Calculated properties

| crystal | symmetry | system | measured | method | remark | result |
|---|---|---|---|---|---|---|
| Zr2Sn3S7Se3 | Cm, no. 8 | sheet, 2L | - | rVV10 | - | conduction band minimum below the vacuum level 5.59 eV |
| TiHf2NbC4 | R3m | neutral Hf-on-Nb antisite, 32-atom cell, from the pure elements | - | GGA-PBEsol | - | formation energy E_f -0.62 eV |
| NiTeO4(110) surface | Imma, no. 74 | film thickness 6.4 Å | - | HISS | not the ground state | computed energy gap 1.98 eV |
| LaFI2 | P63/mmc, no. 194 | - | - | HSE06+D3 | - | computed lowest direct bandgap 3.762 eV |
| cesium palladium telluride CsPdTe | C2/m, no. 12 | (010) surface plane, film thickness 6.9 Å | - | r2SCAN meta-GGA | - | IP 3.55 eV |
| La2IrGe3 | Fmmm | Pd substituting for Ir, 1 in 4 | - | GGA-PBEsol | - | substitution energy -0.49 eV |
| ruthenium iodide RuI3 | P63/mcm, no. 193 | - | - | r2SCAN+rVV10 | doubtful: the cell's symmetry or starting geometry may have kept it from a lower structure | density of states within about 0.4 eV of the Fermi energy 0.871 states/eV per atom |
| Sc-Pt-Pd-Zn compound ScPtPdZn | I-4m2, no. 119 | - | - | PET-OMAD-S (machine-learned potential) | - | G_VRH 54.76 GPa; polycrystalline Young's modulus (Hill) 146.4 GPa; C11 192.3 GPa; C12 121.5 GPa; C13 131.5 GPa; C33 192.4 GPa |
| Mn-Fe compound Mn5Fe3 | Cmmm, no. 65 | - | - | r2SCAN meta-GGA | doubtful: the cell may not be fully relaxed | unit cell dimension a 7.173 Å; cell parameter along the b axis 7.479 Å; length of lattice vector c 3.589 Å |
| strontium tin oxide Sr2SnO4 | Cmce, no. 64 | point defect Ca_Sr, site fraction 1/8 | undoped Sr2SnO4 (Cmce): optical gap = 4.6 eV (roughly, at an unstated temperature, by optical absorption) | HSE06 hybrid DFT | - | computed largest spacing between adjacent energy levels near the Fermi level 4.622 eV; computed energy separation between the highest filled and lowest empty states 4.622 eV |
| GaAl5GeBN8 | P1, no. 1 | closely spaced impurity pair | - | rev-vdW-DF2 | doubtful: it includes the strain energy of another functional's geometry | pair interaction energy (negative = attractive) -0.720 eV |
| La-Ag-Al compound LaAg6Al6 | C2/m, no. 12 | neutral point defect La_i, pure-element reservoirs, 26-atom supercell | - | r2SCAN meta-GGA | - | formation energy E_f 4.15 eV |
| Co-Au-Ag-Sn compound Co2AuAgSn4 | P2/m, no. 10 | neutral point defect Va_Ag, pure-element reservoirs, 32-atom supercell | - | r2SCAN+rVV10 | doubtful: it includes the strain energy of another functional's geometry | formation energy E_f 1.05 eV |
| 2H-WSe2 | P63/mmc, no. 194 | point defect Ru_W, site fraction 1/8 | - | rev-vdW-DF2 | doubtful: the moment doesn't fit the electron count, so bands are partly filled on this k-mesh | net spin magnetisation per cell 0.700 μB; highest spin magnetic moment among all atomic sites 0.323 μB |
| tantalum molybdenum oxide TaMoO4 | Cmmm, no. 65 | (100) surface plane, film thickness 10.4 Å | - | HSE06 hybrid DFT | - | WF 4.10 eV |
| strontium tin selenide SrSnSe2 | Cm, no. 8 | - | - | PET-OMAD-S (machine-learned potential) | - | atomic volume 28.4 Å3/atom |